First-principles data

beta-WB [Cmcm] by r2SCAN, intrinsic part, bands filled at 300 K → spin Hall conductivity in r2SCAN with the spin along its own flow 178 ħ/e S/cm, spin Hall conductivity in r2SCAN -228 ħ/e S/cm
FeAs₄ [P2₁/c] by r2SCAN → net magnetic moment 0.0 μB per atom
Y₃AsSe₂ [C2/m], (131) surface by r2SCAN → work function 2.6 eV
Bi4O4Se3 [Cm] by HSE06+D3 → calculated least direct gap 1.63 eV, density 9.15 g/cm³
Mg₄Te₃Se [P-4m2] by an optimally tuned hybrid (PBE-based, with a spin-orbit correction) → calculated excess of the least direct gap over the band gap, by the optimally tuned hybrid 0.00 eV
SiO₂ [I-42d] by r2SCAN+rVV10 → volume 14 Å³ per atom [observed: SiO2 (P3221): volume 12.57 Å³/atom (diffraction)]
Mg₂SnGeN₄ [Pmn2₁] by HSE06 → lattice thermal conductivity in its best direction at 300 K by the Boltzmann equation in HSE06 61.08 W/(m K)
Zr2Se3 [R-3], (2-1-16) surface by r2SCAN → surface energy 0.7 J/m²
Y₅V₂O₁₂ [P-1] by r2SCAN+U → shear modulus 78 GPa, Young's modulus 200 GPa
In4BiAs3 [P-43m] by r2SCAN+rVV10 → shear modulus 24 GPa, Young's modulus 62 GPa
Tl₆WO₁₂ [R-3] by r2SCAN → shear modulus 41 GPa, Young's modulus 113 GPa
CaLaMnNbO₆ [P2₁] by r2SCAN → net magnetic moment 0.0 μB per atom
Sc₃AlO₆ [Cmc2₁], temperature: 300 by Boltzmann equation in the hybrid HSE06 → mean lattice thermal conductivity at 300 K by the Boltzmann equation in HSE06 3.64 W/(m K), lattice thermal conductivity in its worst direction at 300 K by the Boltzmann equation in HSE06 2.34 W/(m K), ratio of the best direction's lattice thermal conductivity to the worst's at 300 K by the Boltzmann equation in HSE06 2.06, mean width of the phonons, as a share of their frequency, at 300 K by the Boltzmann equation in HSE06 2.99 %, share of the lattice thermal conductivity that is tunnelling between modes at 300 K by the Boltzmann equation in HSE06 23.23 %
Ta₃Ga₂ [P4/mbm] by r2SCAN → formation energy -0.4 eV per atom
Sc4GaS3 [I4/mmm] by r2SCAN, for the best-conducting or the mean polarisation (remark: above a zero of ε1 at 0.91 eV that is too damped to count) → energy of the lowest plasmon for the best-conducting or the mean polarisation 12.30 eV
CuAl₂Se₄ [I-4], spin-orbit: if heavy by linear response in r2SCAN → electron-phonon coupling λ in r2SCAN, with any correction for spin-orbit coupling 0.543
Sc₂ZrO₅ [Cmcm] by r2SCAN → volume 14 Å³ per atom
AuSbS [Pca2₁] by AMSET without the carriers' screening of phonons (r2SCAN's bands fitted to HSE06's, with spin-orbit coupling) → share of polar phonons in the pure crystal's scattering of electrons at 600 K 92 %, ratio of the best axis's peak power factor with electrons at 600 K by AMSET to the worst axis's at that doping 1.9, peak power factor with electrons at 600 K by AMSET along the best axis 32.3 μW/(cm K²), conductivity with 10¹⁹ electrons per cm³ at 600 K by AMSET 165 S/cm, mobility with 10¹⁹ electrons per cm³ at 600 K by AMSET 103 cm²/(V s)
Ca₃SnTe₄ [R-3m], temperature: 600, bands: hse06, carriers: holes, doping: 19 by perturbation theory (r2SCAN) → electronic permittivity, as AMSET was given it 8.1
Sc₃Co₂Ge₃ [Cmcm] by linear response in LDA → largest Stoner factor 0.85
H₁₀B₂N₂ [Pc] by HSE06 → calculated least direct gap 7.54 eV
Ti₆Ge₅ [Ibam] by isotropic Eliashberg theory in r2SCAN → superconducting temperature by isotropic Eliashberg theory 7.6 K
BaHg₂Bi [Pnma] by r2SCAN → volume 33 Å³ per atom
Hf₈C₂N₃ [C2/m] by r2SCAN → phonon-limited resistivity at 300 K along the best direction in r2SCAN 40.75 μΩ cm
ε-VO(PO₄) [Cc], (010) surface by r2SCAN → surface energy 0.9 J/m²
Ca₂HgCdSe₄ [I-42m] by r2SCAN+rVV10 → volume 32 Å³ per atom
Rb4PaO5 [I4] by r2SCAN (remark: the magnetic order is undecided) → largest atomic moment 0.17 μB, magnetisation 0.05 T, size of the spin polarisation at Fermi level 100 %, lead of parallel spins over the best other order 2 meV per magnetic atom
ScTe₂ [P-3m1] by r2SCAN+rVV10 → bulk modulus 28 GPa
spinel MnFe2O4 [Fd-3m] by r2SCAN+U → shear modulus 65 GPa, Young's modulus 173 GPa
Ho₂Ni₂Al [Immm] by r2SCAN → mean ε2 of the transitions between bands from 800 to 2500 nm 37.9, mean absorption of a small sphere in water from 700 to 1350 nm 5.4 μm² per μm³, mean absorption of a small sphere in water from 400 to 700 nm 18.7 μm² per μm³
LiZr₃Te₆ [P-31m] by r2SCAN+rVV10 → shear modulus 24 GPa, Young's modulus 59 GPa
Mo₄FeB₃ [I4/mcm] by r2SCAN → density 8.80 g/cm³, energy above competing phases 24 meV/atom, cohesive energy 6.11 eV/atom, states at Fermi level 0.47 per eV per atom